First-principles data

1. trigonal Zn$_4$SSe$_2$Te (space group P3m1, No. 156), biaxially strained by +2.4% in the (0001) plane: DFT (PBE) volume 25.0 Å3/atom
2. cubic TaGe (space group F$\bar{4}$3m, No. 216): rSCAN volume 24.7 Å3/atom
3. monoclinic Sb$_5$AlP$_6$ (space group Pm, No. 6): DFT (PBE) volume 23.5 Å3/atom
4. monoclinic hafnium(IV) chloride (space group P2/c, No. 13): PET-OMat-S+D3(BJ) (machine-learned potential) volume 27.4 Å3/atom [measured: volume 27.35 Å³/atom (diffraction)]
5. cubic platinum monogermanide (space group F$\bar{4}$3m, No. 216): DFT (PBE) volume 22.3 Å3/atom [measured: PtGe (Pnma): volume 16.08 Å³/atom (diffraction)]
6. Bi3Sb5 (space group Cm), Cm order with 42% unlike pairs: PBE+D3(BJ) volume 32.4 Å3/atom
7. wurtzite mercury(II) telluride, biaxially strained by +1.2% in the (11$\bar{2}$0) plane: BLYP volume 40.9 Å3/atom [measured: unstrained HgTe (F-43m): volume 33.85 Å³/atom (diffraction)]
8. anatase-type ZrO2 (space group I41/amd), +3% biaxial strain in the (001) plane: PET-OMat-S (machine-learned potential) volume 15.0 Å3/atom [measured: unstrained ZrO2 (P21/c): volume 11.70 Å³/atom (diffraction)]